Calculated properties

DFT-PBE predicts that a freestanding sheet of WSSe in R3m (3 layers) (remark: doubtful) has an E$_{vac}$ − E$_{VBM}$ of 5.69 eV.

PBE+rVV10L predicts that a (101)-oriented surface of Ni$_{2}$B (nickel boride) in I4/mcm (8.0 Å film) (remark: doubtful: it includes the strain energy of another functional's geometry) has an E$_{surf}$ of 2.62 J m⁻².

DFT-PBE gives Cd$_{2}$InGa$_{3}$O$_{8}$ (cadmium indium gallium oxide) in R$\bar{3}$m a calculated band gap of 1.27 eV.

DFT-HSE06 gives GeBiSbSe$_{4}$ in R3m (remark: doubtful: the step to a band edge, which was taken from another method's bands, may not hold here) a calculated smallest valence-to-conduction band gap at the same k-point of 0.168 eV.

PBE+D3(BJ) gives TaWS4 in Cm a mean density of states in a window of roughly ±0.2 eV centred on E$_{F}$ of 0.411 states/eV per atom.

PBE+D3(BJ) predicts that a freestanding sheet of Fe$_{2}$SeTe in P4/nmm (2 layers) has a calculated band gap of 0.00 eV.

DFT-PBE predicts that the B19 MoPt(100) surface (6.8 Å film) has an E$_{surf}$ of 2.30 J m⁻².

DFT-PBEsol predicts that a (11$\bar{2}$0)-oriented surface of MgZnO$_{2}$ (magnesium zinc oxide) in P3m1 (6.5 Å film) has an E$_{vac}$ − E$_{VBM}$ of 5.81 eV.

rev-vdW-DF2 gives a freestanding sheet of SnBiSbS$_{4}$ in R3m (2 layers) (remark: doubtful) a conduction band minimum below the vacuum level of 5.41 eV.

In the lab, ZrO2 (monoclinic, P21/c) shows a mean surface energy of 3.4 J/m² (surface enthalpy, anhydrous surface, averaged over facets, calorimetry on nanoparticles). DFT-PBE gives the monoclinic ZrO$_{2}$(001) surface in P2$_{1}$/c (10.4 Å film) (remark: doubtful: it includes the strain energy of another functional's geometry) an E$_{surf}$ of 1.20 J m⁻².

DFT-PBE gives intermetallic Ni$_{2}$CuZn in Fm$\bar{3}$m an avg. Fermi velocity v$_{F}$ of 5.663 10⁵ m/s.

DFT-r2SCAN predicts that the (11-20) surface of GaAlAsSb in P3m1 (8.4 Å film) has an E$_{vac}$ − E$_{VBM}$ of 5.25 eV.

DFT-PBE gives a substitutional Zn impurity at the Al site (site 1 of 3) in GaAl$_{3}$B$_{2}$As$_{6}$ in Cm (1 in 9) an a of 12.86 Å, a unit-cell edge length b of 3.787 Å, a c-axis lattice parameter of 11.01 Å, an avg. dopant–NN distance (4 neighbors) of 2.407 Å and a change in average atomic volume of -0.425 %.

optB88-vdW gives the In$_{2}$SbAs(100) surface in P$\bar{4}$m2 (11.4 Å film) a conduction band minimum below the vacuum level of 4.28 eV.

DFT-PBE gives the CsCl-type TaMo(110) surface (9.0 Å film) a workfunction of 4.62 eV.

revTPSS predicts that Ga$_{5}$AlP$_{6}$ (gallium aluminum phosphide) in Pm (remark: doubtful: it includes the strain energy of another functional's geometry) has an enthalpy of formation of -0.41 eV atom⁻¹.

Measurements on GaAl3O6 (alloy, R-3c) find a band gap of 7.88 eV (film, XPS energy-loss onset). PBE0@PBE predicts that GaAl3O6 in R-3 has a calculated band gap of 7.37 eV.

DFT-r2SCAN predicts that Pt2GeSi in Pmc21 has an average volume per atom of 15.8 Å³/atom.

Experiment gives WO2 (P21/c) a work function of 4.95 eV. DFT-PBEsol gives the rutile WO$_{2}$(001) surface (4.1 Å film) a workfunction of 3.32 eV.

DFT-PBE gives Ge substituting for Al (site 1 of 2) in ZnAl2Se4 in I-4 (1 in 10) an a of 5.628 Å, a c-axis lattice parameter of 11.08 Å, an avg. dopant–NN distance (4 neighbors) of 2.571 Å and a change in average atomic volume of 0.803 %.

PET-OMat-S (machine-learned potential) predicts that CdSnAsP in Cc has an incompressibility of 48 GPa.

Experimentally, bulk GaAs0.5Sb0.5 (alloy, F-43m) has a band gap of 0.81 eV. DFT-HSE06 predicts that the Ga$_{2}$AsSb(11$\bar{2}$0) surface in P3m1 (10.6 Å film) has a calculated band gap of 1.30 eV.

DFT-PBEsol predicts that ScYO$_{3}$ (scandium yttrium oxide) in C2/m has a mean nearest-neighbour (NN) distance of scandium for a coordination number of 7 of 2.265 Å.

PBE+D3(BJ) gives Ta2Se3S in P3m1 a mean density of states in a window of roughly ±0.4 eV centred on E$_{F}$ of 0.483 states/eV per atom.